Co3S4 (Fd-3m); MS2; average volume per atom 15.4 Å³ per atom [measured: volume 14.91 Å³/atom (diffraction)]
dichromium nitride (P-31m, No. 162); DFT (PBE); a-axis lattice constant 4.774 Å; length of lattice vector c 4.462 Å [measured: a = 4.796, c = 4.47 Å (hexagonal)]
orthorhombic dinickel silicide; r2SCAN0; C33 406 GPa; C44 93.2 GPa; C66 123 GPa
K3GdF6 (P2_1/c, No. 14); DFT (PBEsol); NAC-corrected ω_max at Γ 453 cm⁻¹
Ni3Ti-type ZrPd3; MACE-MPA-0 (a learned potential that was trained on PBE), at its own relaxed structure and not DFT's; average volume per atom 16.4 Å³ per atom [measured: volume 15.74 Å³/atom (diffraction)]
Na3Li(SO4)2·6H2O (R3c, No. 161); HSE06+D3; isotropic modulus of rigidity 17.3 GPa; Young's modulus of a randomly oriented polycrystal 44.5 GPa; Poisson's ratio (polycrystalline average) 0.291; C11 60.4 GPa; C12 24.3 GPa; C13 22.0 GPa
K2Au2SnS4 (P-1, No. 2), using the r2SCAN-rVV10 relaxed structure; CAM-B3LYP; theoretical VBM–CBM gap 5.37 eV [measured: band gap 2.75 eV (triclinic)]
Cu3CdTi4O12 (Im-3, No. 204); r2SCAN0; theoretical VBM–CBM gap 4.64 eV